MgAl [No. 227]
functional: PET-OMat-S (machine-learned potential)
V/N: 19.5 Å³/atom

wurtzite MgTe
functional: r2SCANh
calculated direct gap E_g,dir: 3.669 eV
expt.: band gap = 3.49 eV (β, wurtzite, direct)

α-Pt₂Si
functional: DFT-LDA
V/N: 15.1 Å³/atom
expt.: volume = 15.49 Å³/atom (diffraction)

galena (PbS) [No. 225]
functional: B3LYP
calculated VBM–CBM gap: 1.45 eV
expt.: band gap = 0.4 eV (bulk)

Mg₃Sb₂ [No. 164], uniaxially strained by -1% along [112̄0]
functional: r²SCAN
remark: without LO-TO splitting
highest phonon wavenumber at q = 0 (without LO–TO splitting): 252 cm^-1

KYO₂ [No. 166]
functional: GGA-PBEsol
directional harmonic mean hole mass ⟨1/m_h*⟩⁻¹: 1.029 m0
isotropic shear modulus μ (Hill approximation): 54.04 GPa
E_Hill: 134.6 GPa
C11: 203.0 GPa
C12: 56.26 GPa

wurtzite ZnSe, external pressure of 0.5 GPa
functional: GGA-PBEsol
lattice constant a: 3.970 Å
cell parameter along the c axis: 6.525 Å
crystal density: 5.384 g/cm3
mean nearest-neighbor separation: 2.435 Å
shortest Zn–X distance (X in the first shell): 2.435 Å
longest Zn–X distance (X = first-shell neighbor): 2.439 Å
expt.: ZnSe (wurtzite, P63mc) at ambient pressure: a = 4 Å (metastable phase), density = 5.26 g/cm³ (300 K)

zinc-blende AlP, biaxially strained by +0.8% in the (110) plane
functional: GGA-PBE
calculated VBM–CBM gap: 1.54 eV
expt.: unstrained AlP (F-43m): band gap = 2.45 eV (300 K, indirect absorption edge)

HfNiSi [No. 216]
functional: GGA-PBEsol
directional harmonic mean hole mass ⟨1/m_h*⟩⁻¹: 0.711 m0
isotropic shear modulus μ (Hill approximation): 95.02 GPa
E_Hill: 239.8 GPa
C11: 295.4 GPa
C12: 104.3 GPa

L1₂-ordered AgPd₃
functional: GGA-PBEsol
crystal density: 11.84 g/cm3
mean nearest-neighbor separation: 2.767 Å
lattice constant a: 3.913 Å
average bond length from Ag to its 12 closest atoms: 2.767 Å
average bond length from Pd to its 12 closest atoms: 2.767 Å

BaRh₂ [No. 227], same cell size and shape as BaPt₂
functional: DFT-LDA
calculated VBM–CBM gap: 0.00 eV
expt.: unstrained BaRh2 (C15, Fd-3m): band gap = 0 eV (a metal, no gap)

RhCuAl₂ [No. 123]
functional: r²SCAN
density of states within about 0.2 eV of the Fermi energy: 0.274 states/eV per atom
average Fermi velocity: 7.688 10⁵ m/s

InAl₂SbAs₂ [No. 119]
functional: GGA-PBE
B_0: 54 GPa

HfNi₂Si₂ [No. 139]
functional: rSCAN
formation enthalpy: -0.78 eV per atom

ZrCoBi [F-43m]
functional: DFT-LDA
V/N: 18.8 Å³/atom

Ta₃MoC₂ [No. 156]
functional: GGA-PBEsol
density of states within about 0.2 eV of the Fermi energy: 0.302 states/eV per atom
isotropic shear modulus μ (Hill approximation): 146.9 GPa
E_Hill: 374.0 GPa
C11: 496.5 GPa
C12: 163.4 GPa
C13: 158.9 GPa